PET-OMAD-S+D3(BJ) (machine-learned potential) run on BaTiAsPS8 in P3, trigonal finished: volume = 20.2 Å3/atom
PET-OMat-S (machine-learned potential) run on Li2GeSSe2 in Cmc21 finished: volume = 23.2 Å3/atom
r2SCAN+D3(BJ) run on cinnabar (mercury(II) sulfide) (remark: doubtful) finished: volume = 24.2 Å3/atom [measured: volume = 23.55 Å³/atom (diffraction)]
DFT-r2SCAN run on In3Ga4PAs6 in Cm, monoclinic finished: volume = 24.7 Å3/atom
DFT-PBEsol run on InAlPAs in R3m, rhombohedral finished: volume = 24.1 Å3/atom
DFT-PBEsol run on Li2CdSiSe2Te2 in Fmm2, orthorhombic finished: volume = 26.4 Å3/atom
DFT-PBEsol run on RbAlSi in P-6m2, hexagonal finished: volume = 29.6 Å3/atom
DFT-HSE06 run on TiTaCo2Si2 in Amm2 finished: volume = 12.9 Å3/atom
r2SCAN+SOC run on AgHgSc2Au4Si4 in Imm2 finished: volume = 17.9 Å3/atom
SevenNet-l3i5 (machine-learned potential) run on KBiF4 in P4/mmm finished: volume = 16.9 Å3/atom
SevenNet-0 (machine-learned potential) run on NiAs-type CoS in P63/mmc finished: volume = 12.5 Å3/atom [measured: volume = 12.66 Å³/atom (diffraction)]
MACE-MPA-0 (machine-learned potential) run on Cd2Be2S3Se in R3m, rhombohedral, ε_[1-100] = -1.5%, uniaxial finished: volume = 20.7 Å3/atom
DFT-r2SCAN run on Si5C in Imm2, orthorhombic, at p = 1.5 GPa finished: volume = 16.1 Å3/atom
DFT-PBEsol run on HfTiSi2S8 in I-4m2, tetragonal, ε_[100] = -0.75%, uniaxial finished: volume = 19.6 Å3/atom
vdW-DF2 run on Pb2Sn3HgSe6 in Cm, monoclinic finished: volume = 32.6 Å3/atom
DFT-PBEsol run on PdNi2InSb in P3m1, trigonal, at p = 2.5 GPa finished: volume = 15.8 Å3/atom
DFT-r2SCAN run on V5Al in Cmmm finished: volume = 13.6 Å3/atom
DFT (LDA) run on HfZr2N3 in P-6m2, hexagonal finished: volume = 11.4 Å3/atom
BEEF-vdW run on SrGeSO6 in P312 finished: volume = 12.2 Å3/atom
DFT-r2SCAN run on CuGaTeSe in Cc finished: volume = 24.5 Å3/atom
HISS run on Pd2Al in C2/m, monoclinic finished: volume = 14.7 Å3/atom
r2SCAN+SOC run on Sc3Sb2Se in Immm, -2.4% uniaxial strain along [100] finished: volume = 23.5 Å3/atom
vdW-DF2 run on Ca2In2S5 in P-3m1, trigonal, under biaxial strain of -0.8% in the (0001) plane finished: volume = 26.9 Å3/atom
DFT-r2SCAN run on PbBiVO5 in P-1, -1.5% uniaxial strain along [001] finished: volume = 16.2 Å3/atom